Computed values

| Crystal | Symmetry | System | Method | Calculated electronic band gap [eV] | experiment |
|---|---|---|---|---|---|
| 3R-MoSSe | - | at 4 GPa | PBE+D3(BJ) | 0.4 | MoSSe (Janus 1H monolayer, P3m1): optical gap = 1.75 eV (monolayer, 77 K, photoluminescence) |
| cubic Cu3AgBr4 | P-43m, no. 215 | - | HSE06 | 2.1 | - |
| trigonal SnSiGe2 | P3m1, no. 156 | +1.2% uniaxial strain along [11-20] | r2SCAN | 0.0 | - |
| rhombohedral Mg2AsBr | R-3m, no. 166 | -1% biaxial strain in the (10-10) plane | TPSS | 0.8 | - |
| hexagonal Be3In | P-6m2, no. 187 | - | PBE | 0.0 | - |
| tetragonal CuAgCl2 | P4/mmm, no. 123 | on the lattice of NaAgCl2 | LDA+SOC | 0.0 | - |
| zinc-blende BP | F-43m | - | LDA | 1.2 | band gap = 2.0 eV (298 K) |
| monoclinic ScInAl2N4 | P2/m, no. 10 | +2% biaxial strain in the (001) plane | revPBE | 1.8 | - |
| Ti4Ru5Ni | P4/mmm | -1% biaxial strain in the (110) plane | PBEsol | 0.0 | - |
| tetragonal SrZrPd4Ga4 | P4mm, no. 99 | - | PBE | 0.0 | - |
| zinc-blende SnC | - | - | PBE | 0.7 | - |
| normal spinel MgGa2O4 | - | +2% biaxial strain in the (001) plane, other dimensions held | HSE06@PBE | 4.3 | - |